Calculated properties

trigonal InHfScN [P-3m1] was studied in PBEsol, where its modulus of rigidity (G) equals 79 GPa and its Young's modulus equals 196 GPa.
monoclinic calcium pyroniobate was studied in HSE06, where its ΔEf equals -3.03 eV per atom. Experimentally, it has a formation enthalpy of -3346 kJ/mol (298.15 K).